Computed values

According to SevenNet-l3i5 (machine-learned potential), hexagonal close-packed Al has a volume per atom of 16.5 Å³ per atom. Measurements on Al (Fm-3m) find a volume of 16.60 Å³/atom (diffraction). At the DFT-r2SCAN level, TiPtSn in P63/mmc shows a volume per atom of 17.6 Å³ per atom. Experimentally, TiPtSn (F-43m) has a volume of 19.48 Å³/atom (diffraction). According to rVV10, C2H2N2O in Pnma has a volume per atom of 10.9 Å³ per atom. At the BEEF-vdW level, Pt3HgIn2 in P4/mmm (+4.5% biaxial strain in the (001) plane) (remark: doubtful: it relaxed to a cell whose proportions differ from the given one's by over 8%) shows a volume per atom of 18.7 Å³ per atom. According to DFT-r2SCAN, Ni3Sr4P in Pmm2 has a volume per atom of 25.8 Å³ per atom. According to HSE06+D3(BJ), Li2TeBr6 in R-3 has a volume per atom of 26.0 Å³ per atom. According to DFT-PBEsol, Ba3O in Cmme has a volume per atom of 50.8 Å³ per atom. According to Stillinger-Weber (force field), Hg2Cd3S5 in Imm2 has a volume per atom of 25.0 Å³ per atom. At the DFT-HSE06 level, ZrMgLiNaSe4 in P2/m (ε_[100] = -0.5%, uniaxial) shows a volume per atom of 21.8 Å³ per atom. At the rev-vdW-DF2 level, Ga3B4N4P3 in R3m (1.5 GPa) shows a volume per atom of 11.2 Å³ per atom. At the DFT-HSE06 level, V2Re7 in P-3m1 (-1.6% biaxial strain in the (0001) plane) shows a volume per atom of 14.0 Å³ per atom. At the rev-vdW-DF2 level, BiSr2I in R-3m shows a volume per atom of 41.1 Å³ per atom.